DFT results

With PET-OMat-S (machine-learned potential), we obtain for NaKCoF4 [I4mm] (remark: without LO-TO splitting) a top zone-centre optical mode of 434 cm^-1. With DFT-PBE, we obtain for ZrNbN2 [P4/mmm] (-2.4% biaxial strain in the (110) plane) (remark: without LO-TO splitting) a top zone-centre optical mode of 587 cm^-1. With DFT-PBEsol, we obtain for cubic Pt3Hg [No. 221] ((111) in-plane biaxial strain of +1.6%) (remark: without LO-TO splitting) a top zone-centre optical mode of 176 cm^-1. Calculations on trigonal GaAl3N4 [No. 156] (uniaxial ε_[0001] = +1.6%, ε⊥ = 0) with DFT-PBEsol (remark: without LO-TO splitting) yield a top zone-centre optical mode of 789 cm^-1. In the lab, Si0.5Ge0.5 (diamond-type random alloy, Fd-3m) shows a highest zone-centre phonon of 490 cm⁻¹ (film, 300 K, Raman scattering). With PET-OMAD-S (machine-learned potential), we obtain for hexagonal SiGe [No. 186] ((11-20) in-plane biaxial strain of -3%) (remark: without LO-TO splitting) a top zone-centre optical mode of 497 cm^-1. With DFT (LDA), we obtain for tetragonal CsMgBi [No. 129] (remark: without LO-TO splitting) a top zone-centre optical mode of 250 cm^-1. With SevenNet-l3i5 (machine-learned potential), we obtain for tetragonal Si3GeSn2 [No. 119] (pressure: 3 GPa) (remark: without LO-TO splitting) a top zone-centre optical mode of 351 cm^-1. With DFT-r2SCAN, we obtain for orthorhombic K2PbAs2 [No. 72] (remark: without LO-TO splitting) a top zone-centre optical mode of 195 cm^-1. Calculations on orthorhombic GaAl4P5 [No. 44] with MACE-MPA-0 (machine-learned potential) (remark: without LO-TO splitting) yield a top zone-centre optical mode of 441 cm^-1. Calculations on ZrNbCN [P4/mmm] (-1.5% uniaxial strain along [001]) with DFT-r2SCAN (remark: without LO-TO splitting) yield a top zone-centre optical mode of 580 cm^-1. When TiO2 (I41/amd) is measured, the highest zone-centre phonon is 639 cm⁻¹ (anatase, powder, Raman). Calculations on anatase TiO2 with DFT-PBEsol (remark: without LO-TO splitting) yield a top zone-centre optical mode of 622 cm^-1. Calculations on cubic Ni3Si [No. 221] ((111) in-plane biaxial strain of +3.6%) with GFN1-xTB (tight binding) (remark: without LO-TO splitting) yield a top zone-centre optical mode of 157 cm^-1.